MACE-MPA-0 (machine-learned potential) gives rhombohedral Co3NiSi8 (R-3m) (-1% biaxial strain in the (0001) plane) a strain energy of 3.015 meV atom⁻¹ and a mean in-plane stress (negative in compression) of -3.718 GPa.
DFT-PBEsol predicts that rhombohedral GaAlO3 (R32) (R32 order with 29% unlike pairs) has a crystal density of 5.251 g cm⁻³, an average nearest-neighbor distance of 1.887 Å, an a-axis length of 4.888 Å and a c-axis lattice parameter of 26.54 Å.
HSEsol gives orthorhombic Hf2ZrGeO8 (Pmm2) a calculated minimum vertical band gap of 2.429 eV.
SCAN predicts that InP (+2% biaxial strain in the (001) plane) has a strain energy of 5.861 meV atom⁻¹ and a mean in-plane stress (negative in compression) of 1.938 GPa.
DFT-r2SCAN gives rhombohedral Al2AsSb (R3m) (-2% uniaxial strain along [11-20]) an a-axis length of 4.190 Å, a c-axis lattice parameter of 20.67 Å, a crystal density of 4.027 g cm⁻³, an average nearest-neighbor distance of 2.510 Å, a d_min(Al–first shell) of 2.463 Å and a longest Al bond length in the first coordination shell of 2.666 Å.
DFT-PBEsol gives hexagonal ErHf (P-6m2) a density of states N(E) averaged over approximately EF ± 0.2 eV of 3.891 states/eV per atom, a mean Fermi velocity ⟨vF⟩ of 0.975 10⁵ m/s, a degree of spin polarisation around EF of -68.34 % and a maximum spin magnetic moment on a single atom of 2.465 μ_B.
DFT-PBE gives trigonal GaNbTe2 (P-3m1) a V/N of 25.2 Å³/atom.
DFT-PBE gives cubic Ta3FeAl2B (Fd-3m) a ΔEf of -0.49 eV per atom.
optB88-vdW gives ReSSe (R3m) a V/N of 19.3 Å³/atom.
optB88-vdW gives monoclinic Sn4Hg2Se3Te3 (P2/m) (at 4 GPa) a density of states N(E) averaged over approximately EF ± 0.4 eV of 0.304 states/eV per atom.
Stillinger-Weber (force field) predicts that Zn2SeTe (P3m1) has a V/N of 25.6 Å³/atom.
In the lab, SnSSe (alloy, P-3m1) shows a band gap of 1.59 eV (nanostructure, diffuse reflectance). PBE0@PBE gives trigonal SnSSe (P3m1) (-1.2% uniaxial strain along [1-100]) a calculated band gap of 1.79 eV.
DFT-PBE gives tetragonal Sc2ZnAl (P4/mmm) (remark: doubtful: it includes the strain energy of another functional's geometry) a ΔEf of -0.42 eV per atom.
In the lab, unstrained InSb (F-43m) shows a density of 5.76 g/cm³ (solid at its melting point). DFT-PBE predicts that InSb (+1% uniaxial strain along [001]) has a crystal density of 5.361 g cm⁻³, an average nearest-neighbor distance of 2.877 Å, a d_min(In–first shell) of 2.877 Å, a longest In bond length in the first coordination shell of 2.877 Å and a mean transverse strain ε_trans of -0.341 %.
DFT-PBE gives hexagonal Sc2MnO3S (P-6m2) a density of states N(E) averaged over approximately EF ± 0.2 eV of 0.225 states/eV per atom, a degree of spin polarisation around EF of -56.91 % and a maximum spin magnetic moment on a single atom of 4.602 μ_B.
Experiment gives PbZrO3 (Amm2) a volume of 14.36 Å³/atom (diffraction). DFT-PBE predicts that orthorhombic PbZrO3 (Amm2) has a V/N of 14.9 Å³/atom.
Experiment gives NaH (Fm-3m) a volume of 14.53 Å³/atom (diffraction). DFT-PBEsol gives cubic NaH (Fm-3m) a V/N of 13.8 Å³/atom.
DFT-PBE predicts that monoclinic In4N3Cl3 (Cm) (+1% biaxial strain in the (001) plane, other dimensions held) (remark: doubtful: the gap is so narrow that the bands may be crossed or inverted) has a calculated minimum vertical band gap of 0.358 eV.
DFT-PBE predicts that tetragonal AuGaBi2 (P4/mmm) (remark: doubtful) has a density of states N(E) averaged over approximately EF ± 0.2 eV of 0.452 states/eV per atom and a mean Fermi velocity ⟨vF⟩ of 9.748 10⁵ m/s.
As measured, InSe (phase not stated) has a density of 5.55 g/cm³. PBE+D3(BJ) predicts that InSe (P63/mmc) (started as wurtzite) has a crystal density of 5.286 g cm⁻³, an average nearest-neighbor distance of 2.855 Å, an a-axis length of 4.945 Å, a c-axis lattice parameter of 5.748 Å and a minimum pair distance r_min around In sites of 2.855 Å.
Experiment gives MgTe (F-43m) a band gap of 3.6 eV. PBE0@PBE gives cubic MgTe (F-43m) a calculated minimum vertical band gap of 3.782 eV.
DFT-PBEsol gives trigonal Ti3Nb3Al2C4 (P3m1) (-1% uniaxial strain along [11-20]) a V/N of 12.7 Å³/atom.
HSE03 gives trigonal Mg3SSeTe (P3m1) (at 2 GPa) a calculated band gap of 2.13 eV.
DFT-PBEsol predicts that CaF2-type NiSi2 has a density of states N(E) averaged over approximately EF ± 0.2 eV of 0.298 states/eV per atom and a mean Fermi velocity ⟨vF⟩ of 6.618 10⁵ m/s.